{"compound": "tetragonal MgCoTe₂", "space_group": "#115", "method": "revPBE", "remark": "not the ground state; doubtful", "K0 [GPa]": 37}
{"compound": "RbCsGeF6", "space_group": "P3m1", "method": "SevenNet-l3i5 (machine-learned potential)", "K0 [GPa]": 13}
{"compound": "tetragonal PbSiGe₂", "space_group": "#115", "method": "DFT-PBEsol", "K0 [GPa]": 57}
{"compound": "monoclinic Hg₄TeSSe₂", "space_group": "#6", "method": "MACE-MPA-0 (machine-learned potential)", "K0 [GPa]": 39}
{"compound": "hexagonal HgS", "space_group": "#186", "system": "P63mc starting geometry (form 1)", "method": "Stillinger-Weber (force field)", "K0 [GPa]": 69, "experiment": "HgS (α (cinnabar), P3121): bulk modulus = 19.4 GPa (298 K)"}
{"compound": "InAl5PAs5", "space_group": "Cm", "method": "MACE-MPA-0 (machine-learned potential)", "K0 [GPa]": 78}
{"compound": "Pb2HgS2Te", "space_group": "P3m1", "method": "PBE+D3(BJ)", "K0 [GPa]": 27}
{"compound": "rock-salt ZrN", "method": "DFT-PBEsol", "K0 [GPa]": 271, "experiment": "bulk modulus = 248 GPa"}
{"compound": "monoclinic AsGaB₂N₄", "space_group": "#6", "method": "MACE-MPA-0 (machine-learned potential)", "K0 [GPa]": 181}
{"compound": "monoclinic Mn₂Fe₅NiB₄", "space_group": "#6", "method": "PET-OMat-S (machine-learned potential)", "K0 [GPa]": 160}
{"compound": "cubic Ba₂ScNbSe₆", "space_group": "#225", "method": "MACE-MPA-0 (machine-learned potential)", "K0 [GPa]": 47}
{"compound": "TiN", "method": "CHGNet 0.3.0 (machine-learned potential)", "K0 [GPa]": 252, "experiment": "bulk modulus = 325 GPa (cubic)"}